YCuNiGe2 (I-4m2) was studied in MACE-MPA-0 (machine-learned potential) (remark: without LO-TO splitting), where its ω_max(Γ) equals 226 1/cm. InCuAl2O4 (P-6m2) was studied in GGA-PBEsol, where its elastic stiffness coefficient c44 equals 44.11 GPa, its polycrystalline Poisson's ratio ν (Hill average) equals 0.281, its polycrystalline longitudinal sound velocity equals 7.020 km/s, its shear sound speed (polycrystalline) equals 3.877 km/s and its θ_D from the mean sound velocity equals 581.1 K. Within HSE, ZnSiSe (P3m1) is found to have a theoretical energy gap of 0.00 eV. Within r²SCAN, NiVO4 (Imma) (+2.4% isotropic strain within the (001) plane) is found to have a V/N of 10.1 Å^3/atom. Au4Si (I-42m) was studied in GGA-PBEsol, where its near-Fermi-level density of states (DOS, window half-width ≈ 0.2 eV) equals 0.123 states/eV per atom. Within HSE06+D3, C8H8N18O8 (P-1) (+1% isotropic strain within the (001) plane) is found to have a theoretical lowest direct bandgap of 2.951 eV, a directionally averaged hole effective mass (harmonic mean) of 5.349 m_0, a strain energy E_s of 0.134 meV/atom and a mean biaxial stress (tension positive) of 0.298 GPa. Within GGA-PBEsol, LiYTi2O6 (R3) (-0.5% uniaxial strain along [11-20]) is found to have a V/N of 10.8 Å^3/atom. Within r²SCAN+rVV10, L12 Fe3Ga is found to have a V/N of 11.9 Å^3/atom. Experimentally, Fe3Ga (Pm-3m) has a volume of 12.67 Å³/atom (diffraction).